Simulation summary

| formula | symmetry | case | theory | result | measured |
|---|---|---|---|---|---|
| Ag2Sb8O21 | #12 | - | r2SCAN | ρ 7.081 g/cc; mean NN distance 2.013 angstrom; lattice constant a 10.93 angstrom; b lattice parameter 6.506 angstrom; c-axis lattice parameter 10.22 angstrom; β (conventional cell) 99.93 degrees | - |
| ordered SnS1.5Se0.5 | #8 | - | PBE+D3(BJ) | ρ 4.918 g/cc; mean NN distance 2.603 angstrom | - |
| AgAsO3 | #160 | - | PBEsol | ρ 5.485 g/cc; mean NN distance 1.818 angstrom; lattice constant a 5.658 angstrom; mean As-site bond distance (CN = 3) 1.671 angstrom | - |
| CsCu2I3 | #63 | - | PBEsol | ρ 5.109 g/cc; mean NN distance 2.802 angstrom; lattice constant a 11.37 angstrom; b lattice parameter 13.65 angstrom; c-axis lattice parameter 5.365 angstrom; I-site bond distance averaged over the first neighbor shell 2.637 angstrom | density = 5.01 g/cm³ (single crystal), a = 10.548, b = 13.172, c = 6.097 Å (diffraction, on the paper's own axes) |
| CdPbSe2 | #166 | - | PBEsol | ρ 7.849 g/cc; mean NN distance 2.888 angstrom; lattice constant a 4.156 angstrom; c-axis lattice parameter 20.27 angstrom; mean Cd-site bond distance (CN = 6) 2.838 angstrom | - |
| lead nickel tungstate (Pb2NiWO6) | #225 | ε_[001] = +2%, uniaxial | r2SCAN | ρ 9.896 g/cc; mean NN distance 2.110 angstrom; distance from lead to the closest atom in its first coordination shell 2.793 angstrom; longest Pb–X distance (X = first-shell neighbor) 2.829 angstrom; average lateral strain -0.641 % | - |
| KGaSe2 | #122 | - | PBEsol | ρ 3.905 g/cc; mean NN distance 2.620 angstrom; lattice constant a 7.258 angstrom; c-axis lattice parameter 8.613 angstrom; mean K-site bond distance (CN = 4) 3.238 angstrom | - |
| SnZnTe2 | #115 | - | PBEsol | ρ 5.192 g/cc; mean NN distance 2.756 angstrom; lattice constant a 4.432 angstrom; c-axis lattice parameter 7.154 angstrom; mean Sn-site bond distance (CN = 4) 3.067 angstrom | - |
| BaSrHfGeO6 | F-43m | - | r2SCAN | ρ 7.489 g/cc; mean NN distance 2.115 angstrom; lattice constant a 7.976 angstrom; mean Ge-site bond distance (CN = 6) 1.920 angstrom | - |
| AlB2-type tungsten diboride | - | - | PBEsol | ρ 13.10 g/cc; mean NN distance 1.960 angstrom; lattice constant a 3.013 angstrom; c-axis lattice parameter 3.313 angstrom; mean W-site bond distance (CN = 12) 2.402 angstrom | a = 3.02, c = 3.05 Å (AlB2 type); WB2 (hexagonal): density = 12.75 g/cm³ |
| Sr2HfZrO6 | #127 | - | PBEsol | ρ 6.610 g/cc; mean NN distance 2.175 angstrom; lattice constant a 5.725 angstrom; c-axis lattice parameter 8.292 angstrom | - |
| rock-salt zirconium nitride | #225 | +3% (001) biaxial strain | PBE | ρ 6.866 g/cc; mean NN distance 2.271 angstrom; distance from zirconium to the closest atom in its first coordination shell 2.271 angstrom; longest Zr–X distance (X = first-shell neighbor) 2.367 angstrom; strain perpendicular to the (001) plane -1.174 % | unstrained ZrN (Fm-3m): density = 7.1 g/cm³ |
| NaBiS2 | Cmmm | - | PBE | ρ 5.055 g/cc; mean NN distance 2.834 angstrom; lattice constant a 8.207 angstrom; b lattice parameter 11.48 angstrom; c-axis lattice parameter 8.255 angstrom | - |
| Hf5InN6 | #12 | - | r2SCAN | ρ 12.91 g/cc; mean NN distance 2.255 angstrom; lattice constant a 5.558 angstrom; b lattice parameter 9.656 angstrom; c-axis lattice parameter 5.554 angstrom; β (conventional cell) 109.7 degrees | - |
| CdCl2-type nickel(II) chloride | - | - | rev-vdW-DF2 | ρ 3.722 g/cc; mean NN distance 2.383 angstrom; lattice constant a 3.448 angstrom; c-axis lattice parameter 16.84 angstrom; mean Cl-site bond distance (CN = 3) 2.383 angstrom | density = 3.55 g/cm³ (hexagonal, 298 K), a = 3.465, c = 17.304 Å (single crystal, single-crystal X-ray diffraction) |
| La2GeSiO7 | Cm | - | PBEsol | ρ 4.905 g/cc; mean NN distance 1.814 angstrom; lattice constant a 7.312 angstrom; b lattice parameter 9.513 angstrom; c-axis lattice parameter 4.866 angstrom; β (conventional cell) 101.1 degrees | - |
| copper indium sulfide (CuInS2) | #194 | - | PBE | ρ 4.267 g/cc; mean NN distance 2.265 angstrom; lattice constant a 3.938 angstrom; c-axis lattice parameter 14.05 angstrom; S-site bond distance averaged over the first neighbor shell 2.134 angstrom | CuInS2 (chalcopyrite, I-42d): density = 4.75 g/cm³ |
| Pb3ZnSe4 | P3m1 | - | PBEsol | ρ 6.402 g/cc; mean NN distance 2.702 angstrom; lattice constant a 4.112 angstrom; c-axis lattice parameter 17.77 angstrom; mean Pb-site bond distance (CN = 4) 2.950 angstrom | - |
| Ce4AuZnCu2 | Pmmm | - | PBE | ρ 9.125 g/cc; mean NN distance 2.975 angstrom; lattice constant a 4.226 angstrom; b lattice parameter 6.353 angstrom; c-axis lattice parameter 6.439 angstrom; mean Zn-site bond distance (CN = 12) 3.162 angstrom | - |
| Mo | Fm-3m | - | PBEsol | ρ 10.25 g/cc; mean NN distance 2.802 angstrom; lattice constant a 3.962 angstrom; mean Mo-site bond distance (CN = 12) 2.802 angstrom | Mo (bcc, Im-3m): density = 10.22 g/cm³ (293 K) |
| ZnGe2Sn3O6 | #99 | - | rev-vdW-DF2 | ρ 5.547 g/cc; mean NN distance 2.132 angstrom; lattice constant a 3.789 angstrom; c-axis lattice parameter 13.82 angstrom; mean Zn-site bond distance (CN = 4) 1.985 angstrom | - |
| ordered CdS0.5Te0.5 | #123 | - | r2SCAN | ρ 6.516 g/cc; mean NN distance 2.895 angstrom; lattice constant a 4.114 angstrom; c-axis lattice parameter 5.789 angstrom; mean Cd-site bond distance (CN = 6) 2.904 angstrom | - |
| Sn2Ge3S5 | C2/m | - | PBE | ρ 4.629 g/cc; mean NN distance 2.676 angstrom; lattice constant a 13.27 angstrom; b lattice parameter 3.952 angstrom; c-axis lattice parameter 9.652 angstrom; β (conventional cell) 119.3 degrees | - |
| Cs2AuInBr6 | #139 | - | PBE | ρ 4.620 g/cc; mean NN distance 2.875 angstrom; lattice constant a 8.330 angstrom; c-axis lattice parameter 10.95 angstrom; mean Au-site bond distance (CN = 6) 2.979 angstrom | - |